DFT results

crystal  space group  case  measured  method  remark  result
Ca2RhZnO6  C2/m  at 10 GPa  -  r²SCAN  -  cell length a 9.229 Å; lattice parameter c 5.455 Å; D_calc 5.243 g/cm³; mean nearest-neighbour distance 1.984 Å; minimum distance from Rh to its nearest neighbors 1.903 Å; distance from rhodium to the furthest atom in its first coordination sphere 1.906 Å
Ni3In2Sn3  R-3m  -  -  MACE-MPA-0 (machine-learned potential)  -  V/N 19.8 Å³/atom
Co2RuNi2Al5  P4mm  -  -  N12  -  electronic DOS in a window of about ±0.2 eV centered on the Fermi energy 0.507 states/eV per atom; spin polarization ratio near the Fermi energy 10.80 %; largest atomic spin magnetic moment 0.314 Bohr magnetons
TaNb2Ru8Co  Cm  (001) plane strained biaxially by -1.5%  -  LDA  -  electronic DOS in a window of about ±0.4 eV centered on the Fermi energy 1.121 states/eV per atom
CrCu3  Pmmn  +2% (001) biaxial strain, out-of-plane dimension fixed  -  GGA-PBEsol  -  mean nearest-neighbour distance 2.541 Å; minimum distance from Cu to its nearest neighbors 2.531 Å; distance from copper to the furthest atom in its first coordination sphere 2.695 Å
barium sulfide  P63mc  -  BaS (Fm-3m): volume 32.58 Å³/atom (diffraction)  r²SCAN  -  V/N 38.8 Å³/atom
InB6N4As3  Imm2  -  -  r²SCAN  -  cell length a 3.044 Å; lattice constant b 3.050 Å; lattice parameter c 31.04 Å; D_calc 5.306 g/cm³; mean nearest-neighbour distance 1.826 Å; minimum distance from In to its nearest neighbors 2.131 Å
In2SnSTe2  P3m1  -  -  LDA  -  electronic DOS in a window of about ±0.2 eV centered on the Fermi energy 0.337 states/eV per atom
H2GaCl5  P1  -  -  LDA  doubtful: it includes the strain energy of another functional's geometry  E_form -0.97 eV per atom
MnHg3Se4  P-43m  spins alternating (111) planes  -  HSE  -  largest atomic spin magnetic moment 4.435 Bohr magnetons
BaCaPt  P4/nmm  -  -  PET-MAD-S 1.6 (machine-learned potential)  without LO-TO splitting  ω_max(Γ) 236 cm⁻¹
Fe3SnSe2  P63/mmc  on the lattice of Fe3SnTe2  -  LDA  -  magnetic moment per atom 1.05 Bohr magnetons per atom
CdZnGe2As4  I-4  -  -  HSE  -  cell length a 5.834 Å; lattice parameter c 11.29 Å; D_calc 5.382 g/cm³; mean nearest-neighbour distance 2.469 Å; minimum distance from Cd to its nearest neighbors 2.622 Å; distance from cadmium to the furthest atom in its first coordination sphere 2.622 Å
ScZr2As  Cmcm  -  -  GGA-PBEsol  -  bulk modulus 104 GPa
Cd3HgS2Se2  R3m  -  -  Stillinger-Weber (force field)  -  bulk modulus 59 GPa
Ir3Sn7  Im-3m  -  -  SevenNet-l3i5 (machine-learned potential)  -  E_form -0.27 eV per atom